Mn3Sn in P63/mmc (+0.5% biaxial strain in the (0001) plane) was studied in PBEsol, where its volume equals 13.3 Å³ per atom.

Within r2SCAN+D3(BJ), orthorhombic NbWMo2S8 in Pmm2 is found to have a volume of 18.2 Å³ per atom.

Within MACE-MPA-0 (machine-learned potential), CdInAlO4 in R3m (-0.5% uniaxial strain along [0001]) is found to have a volume of 12.7 Å³ per atom.

rhombohedral Pb5S3Se2 in R-3m was studied in WC, where its volume equals 27.3 Å³ per atom.

monoclinic SnSi3C2Ge2 in Cm (+0.5% equibiaxial strain in (001)) was studied in GFN1-xTB (tight binding), where its volume equals 17.0 Å³ per atom.

Within PBEsol, orthorhombic Pb4C3Ge in Amm2 (-2% equibiaxial strain in (010)) is found to have a volume of 20.9 Å³ per atom.

Within PET-OMat-S (machine-learned potential), rhombohedral Li4PCl in R-3m (-4.5% equibiaxial strain in (0001)) is found to have a volume of 16.9 Å³ per atom.

Within PBE, In4AlSb5 in R3m is found to have a volume of 35.2 Å³ per atom.

wurtzite gallium phosphide in P6_3mc (+2% equibiaxial strain in (0001)) was studied in GFN1-xTB (tight binding), where its volume equals 23.2 Å³ per atom. In the lab, unstrained GaP (F-43m) shows a volume of 20.24 Å³/atom (diffraction).

monoclinic Bi2RuCoO6 in C2/m (at p = 3 GPa) was studied in MACE-MPA-0 (machine-learned potential), where its volume equals 12.7 Å³ per atom.

Within PBEsol, monoclinic HfTi2SiO8 in C2/m is found to have a volume of 10.2 Å³ per atom.

Within PBE, gamma-brass (Cu5Zn8) (+1% equibiaxial strain in (001)) is found to have a volume of 13.7 Å³ per atom. Measurements on unstrained Cu5Zn8 (I-43m) find a volume of 13.46 Å³/atom (diffraction).

Within EAM (force field), monoclinic CoAu2Cu3 in P2/m (+0.5% equibiaxial strain in (001)) is found to have a volume of 13.6 Å³ per atom.

Within PBEsol, TaRuN2 in P-6m2 is found to have a volume of 10.4 Å³ per atom.

Within PET-MAD-S 1.6 (machine-learned potential), PdIn in Pm-3m (+2% biaxial strain in the (001) plane) is found to have a volume of 17.7 Å³ per atom.

HfZr3O8 in Cmmm was studied in PET-MAD-S 1.6+D3(BJ) (machine-learned potential), where its volume equals 12.7 Å³ per atom.

cubic KLaHf2O6 in Fm-3m (at p = 12 GPa) was studied in r2SCAN+D3(BJ), where its volume equals 13.0 Å³ per atom.

tetragonal Nb2VCN2 in I4mm was studied in PBEsol, where its volume equals 10.1 Å³ per atom.

Within PET-OMat-S (machine-learned potential), orthorhombic Si5C4Ge in Imm2 (under uniaxial strain of -1% in the [010] direction) is found to have a volume of 12.0 Å³ per atom.

Within PET-OMat-S (machine-learned potential), orthorhombic InAl3P2As2 in Pmm2 is found to have a volume of 23.4 Å³ per atom.

Within SevenNet-0 (machine-learned potential), L12 MnPd3 in Pm-3m is found to have a volume of 15.2 Å³ per atom. In the lab, MnPd3 (I4/mmm) shows a volume of 14.83 Å³/atom (diffraction).

Within PET-OMat-S+D3(BJ) (machine-learned potential), hexagonal WSeTe in P6_3mc (+0.75% equibiaxial strain in (0001)) is found to have a volume of 22.3 Å³ per atom.

cubic Fe3AlH in Pm-3m was studied in PBEsol, where its volume equals 9.6 Å³ per atom.

2H-niobium disulfide (at p = 6 GPa) was studied in GFN1-xTB (tight binding), where its volume equals 14.9 Å³ per atom.